Q: What does DFT-HSE06 give for BaOsAsO6 (space group P312) (remark: not the ground state)?
A: The net moment is 0.33 μB per atom.

Task: estimate the DFT-PBEsol result for SrCa2Ga (space group P4mm).
Answer: lowest optical phonon at the zone centre (negative if imaginary) 81.90 cm⁻¹, resistivity from phonons at 300 K (in the basal plane) 34.21 μΩ cm, resistivity from phonons at 300 K (along c) 34.76 μΩ cm, electron-phonon coupling constant λ 0.354 and electrons' mean free path at 300 K 7.160 nm

Q: What does PET-OMAD-S (machine-learned potential) give for MgCuAl (space group Imma) (pressure: 15 GPa)?
A: The volume is 13.5 Å³ per atom.

Task: estimate the DFT-HSE06 result for MgAl2HfO6 (space group R3).
Answer: calculated band gap 7.00 eV

Task: estimate the DFT-PBEsol result for zinc blende cadmium sulfide (under uniaxial strain of +2.4% in the [111] direction) (remark: doubtful).
Answer: static permittivity 10.1
As measured, unstrained CdS (P63mc) has a static permittivity of 9.4.

Q: What does DFT (LDA) give for MgTiRhIn (space group F-43m)?
A: The calculated smallest direct gap is 1.209 eV.

Task: estimate the BEEF-vdW result for In3GaAs4 (space group P-4m2) (+0.75% biaxial strain in the (110) plane).
Answer: calculated band gap 0.00 eV
In experiments on unstrained In0.75Ga0.25As (alloy, F-43m), the band gap is 0.57 eV (12 K, band-to-band photoluminescence peak).

Task: estimate the DFT-PBEsol result for BaAl2SiSe6 (space group P1).
Answer: mean electron mass 0.41 electron masses

Q: What does DFT-HSE06 give for V3Ni2 (space group I4/mmm) (under uniaxial strain of -1% in the [001] direction)?
A: The density of states within about 0.2 eV of the Fermi level is 0.624 states/eV per atom.

Task: estimate the WC result for tiemannite (mercury selenide) ((111)-plane biaxial strain: -3%).
Answer: energy relative to the unstrained cell 13.42 meV/atom and mean in-plane stress, positive in tension -2.415 GPa

Task: estimate the DFT (LDA) result for CsCaBr2Cl (space group Cmmm).
Answer: calculated band gap 4.31 eV

Task: estimate the revM11 result for KICl2 (potassium dichloroiodate) (space group P6_3/mmc).
Answer: calculated band gap 8.28 eV

Task: estimate the sX-LDA result for tetradymite-type Sb2SeTe2 (sheared by +4.5% between the [1-100] and [0001] axes) (remark: doubtful: the gap is so narrow that the bands may be crossed or inverted).
Answer: calculated band gap 0.04 eV
In experiments on unstrained Sb2SeTe2 (R-3m), the band gap is 0.34 eV (296 K, optical transmission).

Task: estimate the PET-OMAD-S (machine-learned potential) result for MgZrZn2 (space group Amm2).
Answer: shear modulus (Hill average) 30.09 GPa, Young's modulus (Hill average) 79.65 GPa, Poisson's ratio (Hill average) 0.324, longitudinal speed of sound in a polycrystal 4.458 km/s, transverse speed of sound in a polycrystal 2.277 km/s and elastic Debye temperature 291.9 K

Task: estimate the DFT-PBEsol result for HfPtSi (space group P-62m).
Answer: bulk modulus 205 GPa

Q: What does r2SCAN+D3(BJ) give for hexagonal gallium telluride (space group P6_3/mmc)?
A: The lattice constant a is 4.068 Å, the lattice constant c is 17.01 Å, the density is 5.376 g/cm³, the mean distance to the nearest neighbour is 2.544 Å, the shortest distance from Te to its first shell of neighbours is 2.664 Å and the longest distance from Te to its first shell of neighbours is 2.664 Å.
As measured, it has a = 4.06, c = 16.96 Å (GaS type). As measured, GaTe (monoclinic, C2/m) has a density of 5.44 g/cm³.

Task: estimate the PET-MAD-S 1.6 (machine-learned potential) result for Hf2ZrWN4 (space group Pmm2).
Answer: bulk modulus 251 GPa

Q: What does rVV10 give for TaN2F4 (space group P-1) (remark: doubtful: the cell's symmetry or starting geometry may have kept it from a lower structure)?
A: The density of states within about 0.2 eV of the Fermi level is 0.684 states/eV per atom.

Task: estimate the DFT-r2SCAN result for LaPdCo4 (space group Cmmm).
Answer: density of states within about 0.2 eV of the Fermi level 0.623 states/eV per atom, spin polarisation near the Fermi level -58.29 % and largest spin moment on one atom 1.863 μB

Task: estimate the DFT-HSE06 result for BaNi2P2 (space group I4/mmm).
Answer: volume 18.5 Å³ per atom

Q: What does DFT-r2SCAN give for Al3P2Sb (space group I-4m2) (+2% biaxial strain in the (001) plane, other dimensions held)?
A: The energy relative to the unstrained cell is 9.706 meV/atom and the mean in-plane stress, positive in tension is 3.220 GPa.

Q: What does DFT-HSE06 give for Ge2Sn3 (space group R3m) ((0001)-plane biaxial strain: +3%)?
A: The volume is 31.4 Å³ per atom.

Q: What does DFT-PBEsol give for RuCuBi2O6 (space group R3) (pressure: 2 GPa) (remark: not the ground state)?
A: The volume is 12.1 Å³ per atom.

Task: estimate the Stillinger-Weber (force field) result for CdZnHg2STe3 (space group Amm2).
Answer: volume 30.0 Å³ per atom